Simulation summary

monoclinic CdPbS$_{6}$Sn$_{4}$ (P2/m, #10) (pressurized to 6 GPa) was studied in r2SCAN, where its volume equals 22.3 Å³/atom.
Within r2SCAN, SnCdTeSe (P4/mmm) (at 3 GPa) is found to have a volume of 26.3 Å³/atom.
tetragonal Nb$_{3}$Ni$_{5}$Ti$_{2}$ (P4/mmm, #123) was studied in r²SCAN+rVV10, where its formation energy equals -0.21 eV/atom.
pyrochlore Bi$_{2}$Ir$_{2}$O$_{7}$ (ε$_{biax}$ = -1.5% in the (111) plane) was studied in r2SCAN, where its lattice constant a equals 10.30 Å, its density equals 11.11 g/cm³, its mean distance to the nearest neighbour equals 2.067 Å, its shortest distance from Ir to its first shell of neighbours equals 1.999 Å, its longest distance from Ir to its first shell of neighbours equals 2.029 Å and its strain normal to the (111) plane equals 1.351 %. When unstrained Bi2Ir2O7 (pyrochlore, Fd-3m) is measured, a = 10.331 Å (powder, X-ray diffraction).